DFT results

At the r2SCAN meta-GGA level, ordered Ba0.5Sr0.5MgSi (P4mm) shows a cell length a of 4.592 Å, a c of 7.723 Å, a density of 3.362 g/cm^3, an average nearest-neighbor distance ⟨dNN⟩ of 2.998 Å, a minimum first-shell distance around Si of 2.795 Å and a maximum first-shell Si–neighbour separation r_max of 2.811 Å. At the HSE06 hybrid DFT level, Hf2ZrTiO8 (C2/m) shows a cell length a of 9.490 Å, a lattice parameter b of 6.315 Å, a c of 4.778 Å, a density of 7.239 g/cm^3, an average nearest-neighbor distance ⟨dNN⟩ of 2.008 Å and a cell angle beta (conventional cell) of 90.01 degrees. At the HSE06 hybrid DFT level, NaLiGeTeO6 (R3) (-1% biaxial strain in the (0001) plane) shows a cell length a of 5.007 Å, a c of 16.08 Å, a density of 4.653 g/cm^3, an average nearest-neighbor distance ⟨dNN⟩ of 1.929 Å, a minimum first-shell distance around Li of 1.921 Å and a maximum first-shell Li–neighbour separation r_max of 1.921 Å. At the DFT (PBEsol) level, Sc3Mn2IrSnGe2 (Amm2) (+1.5% [010] uniaxial strain) shows a cell length a of 4.069 Å, a lattice parameter b of 11.57 Å, a c of 6.538 Å, a density of 7.562 g/cm^3, an average nearest-neighbor distance ⟨dNN⟩ of 2.629 Å and a minimum first-shell distance around Ir of 2.567 Å. According to DFT (PBEsol), Co2NiSn (P4/mmm) has a cell length a of 3.662 Å, a c of 3.699 Å, a density of 9.883 g/cm^3 and an average nearest-neighbor distance ⟨dNN⟩ of 2.590 Å. According to HSE06 hybrid DFT, La2YIn3S6 (C2/m) (ε_biax = +1.5% in the (010) plane) has a cell length a of 7.313 Å, a lattice parameter b of 12.35 Å, a c of 7.952 Å, a density of 4.388 g/cm^3, an average nearest-neighbor distance ⟨dNN⟩ of 2.903 Å and a minimum first-shell distance around S of 2.759 Å. According to DFT (PBEsol), CaTe2O5 (C2/c) has a cell length a of 8.556 Å, a lattice parameter b of 11.47 Å, a c of 5.688 Å, a density of 4.785 g/cm^3, an average nearest-neighbor distance ⟨dNN⟩ of 1.947 Å and a cell angle beta (conventional cell) of 111.1 degrees. According to r2SCAN meta-GGA, PbHg2Te3 (P-3m1) (at 1 GPa) has a cell length a of 4.386 Å, a c of 10.68 Å, a density of 9.252 g/cm^3, an average nearest-neighbor distance ⟨dNN⟩ of 3.072 Å, a minimum first-shell distance around Te of 3.037 Å and a maximum first-shell Te–neighbour separation r_max of 3.180 Å. According to r2SCAN meta-GGA, PdNi8CuSn2 (P3m1) has a cell length a of 4.118 Å, a c of 10.14 Å, a density of 9.778 g/cm^3 and an average nearest-neighbor distance ⟨dNN⟩ of 2.481 Å. At the r²SCAN+D3(BJ) level, C18H16N2O4 (P-1) (at p = 1.5 GPa) shows a cell length a of 5.657 Å, a lattice parameter b of 7.462 Å, a c of 8.496 Å, a density of 1.585 g/cm^3, an average nearest-neighbor distance ⟨dNN⟩ of 1.123 Å and a minimum first-shell distance around H of 1.061 Å. In the lab, C18H16N2O4 (P-1) shows a = 5.741, b = 8.219, c = 8.838 Å (single crystal, 293 K, single-crystal X-ray diffraction, on the paper's own axes). According to r2SCAN meta-GGA, Ti4PtGa (I422) has a cell length a of 6.258 Å, a c of 5.106 Å, a density of 7.579 g/cm^3, an average nearest-neighbor distance ⟨dNN⟩ of 2.648 Å, a minimum first-shell distance around Ti of 2.695 Å and a maximum first-shell Ti–neighbour separation r_max of 2.707 Å. According to r²SCAN+D3(BJ), ordered MoReS3.5Se0.5 (P3m1) has a cell length a of 3.215 Å, a c of 24.38 Å, a density of 6.605 g/cm^3, an average nearest-neighbor distance ⟨dNN⟩ of 2.403 Å, a minimum first-shell distance around Re of 2.376 Å and a maximum first-shell Re–neighbour separation r_max of 2.388 Å.